Calculated properties

Compound; Space group; System; Functional; Cell volume per atom [Å³ per atom]; expt.
Ag2Se; Fm-3m; -; MACE-MPA-0 (machine-learned potential); 22.2; Ag2Se (P212121): volume = 19.86 Å³/atom (290 K, diffraction)
Cd2ZnSSe2; Cm, No. 8; -; GGA-PBE; 26.3; -
Rb3NaMg4F12; Im-3m, No. 229; (111) biaxial strain, ε = +2.25%; PET-OMat-S (machine-learned potential); 14.1; -
ordered Sn0.5Ge0.5Te; C2/m, No. 12; -; r²SCAN; 29.7; -
HfZr2TiO8; P-4m2; -; SevenNet-l3i5 (machine-learned potential); 11.2; -
Ti2V2Si3Ge; Pmm2; -1.5% uniaxial strain along [001]; PET-MAD-S 1.6 (machine-learned potential); 14.2; -
YGaN2; R-3m, No. 166; -; optB88-vdW; 12.3; -
Mg3Ru2; P4_132, No. 213; (001) biaxial strain, ε = -1%; GGA-PBE; 16.6; unstrained Mg3Ru2 (P4132): volume = 16.68 Å³/atom (293 K, diffraction)
B1 magnesium selenide; -; -; LDA; 20.2; -
zeta-Fe2N-type ditungsten carbide; -; -; r²SCAN; 12.5; -
Ga2AlAs3; Imm2, No. 44; -; GGA-PBE; 23.7; -
Ba2TiPbO6; Fm-3m, No. 225; (001) biaxial strain, ε = -2.4%; PET-OMat-S (machine-learned potential); 14.2; -
MnP-type molybdenum monoarsenide; -; -; PET-OMat-S (machine-learned potential); 16.5; -
ordered CdSe0.5Te0.5; R3m, No. 160; -; MACE-MPA-0 (machine-learned potential); 33.4; -
CsRe2O6; Fd-3m, No. 227; -; MACE-MPA-0 (machine-learned potential); 15.4; -
6H-SiC; P63mc; +1.6% biaxial strain in the (0001) plane; GFN1-xTB (tight binding); 11.6; unstrained SiC (6-layer polytype, P63mc): volume = 10.36 Å³/atom (diffraction)
Sc5AlN6; C2/m, No. 12; -; GGA-PBEsol; 10.7; -
MgZnSSe; P3m1, No. 156; (0001) biaxial strain, ε = -2%; MACE-MPA-0 (machine-learned potential); 22.9; -
VNiSi; F-43m; +1.5% biaxial strain in the (111) plane; MACE-MPA-0 (machine-learned potential); 14.0; -
Ba2ZrTiO6; P4/mmm; -; MACE-MPA-0 (machine-learned potential); 14.3; -
CdAl; R-3m, No. 166; -; LDA; 18.6; -
zinc-blende indium arsenide; -; (111) biaxial strain, ε = -1.2%; GFN1-xTB (tight binding); 27.8; unstrained InAs (F-43m): volume = 27.79 Å³/atom (diffraction)
InAl3C3; P-6m2, No. 187; -; PET-MAD-S 1.6 (machine-learned potential); 13.7; -
Zr3Nb3CN5; Cm, No. 8; -; PET-OMAD-S (machine-learned potential); 11.2; -